We ran GGA-PBE on Ir3AgCu4Al8 [Cm, #8] (biaxial ε∥ = -0.5%, (100) plane) and found that its atomic volume is 15 Å³ per atom.

When Pr3GaC [Pm-3m, #221] is calculated with SevenNet-l3i5 (machine-learned potential), the atomic volume is 27 Å³ per atom.

When unstrained MgI2 (P-3m1) is measured, the volume is 34.18 Å³/atom (150 K, diffraction). When CdI2-type magnesium diiodide (biaxial ε∥ = -2%, (0001) plane) is calculated with PBE+D3(BJ), the atomic volume is 32 Å³ per atom.

We ran PBE+U on Ag2NiGeO4 [Pc, #7] and found that its atomic volume is 14 Å³ per atom.

When PbSrTi2O6 [P4/mmm, #123] is calculated with MACE-MPA-0+D3(BJ) (machine-learned potential), the atomic volume is 12 Å³ per atom.

Experiment gives ZrO2 (P21/c) a volume of 11.73 Å³/atom (298 K, diffraction). We ran PET-OMat-S (machine-learned potential) on ZrO2 (zirconium oxide) [Pbca, #61] and found that its atomic volume is 14 Å³ per atom.

When Ga5AlAs6 [R3] is calculated with PET-MAD-S 1.6 (machine-learned potential), the atomic volume is 23 Å³ per atom.

We ran PBE+D3 on KCuAgI3 [Pmm2, #25] and found that its atomic volume is 34 Å³ per atom.

We ran optB88-vdW on ordered LaCl1.5I1.5 [Amm2, #38] and found that its atomic volume is 33 Å³ per atom.

When full-Heusler MnCo2Ga is calculated with GGA-PBE, the atomic volume is 12 Å³ per atom.

When ordered LiTa0.5Nb0.5O3 [Amm2, #38] (biaxial ε∥ = +3%, (100) plane) is calculated with GGA-PBE, the atomic volume is 15 Å³ per atom.

We ran PET-OMat-S (machine-learned potential) on CuCo2O4 (copper cobaltite) [Fd-3m, #227] and found that its atomic volume is 10 Å³ per atom.

When Fe2CoPt [Cmcm] is calculated with PET-OMat-S (machine-learned potential), the atomic volume is 13 Å³ per atom.

We ran PET-MAD-S 1.6 (machine-learned potential) on ordered Al2.5In0.5GaNAs3 [Pm, #6] and found that its atomic volume is 20 Å³ per atom.

When PbTiO2Te [P4/mmm, #123] is calculated with SevenNet-0 (machine-learned potential), the atomic volume is 19 Å³ per atom.

We ran GGA-PBEsol on La2ScAlO6 [R-3] (+1% uniaxial strain along [1-100]) and found that its atomic volume is 12 Å³ per atom.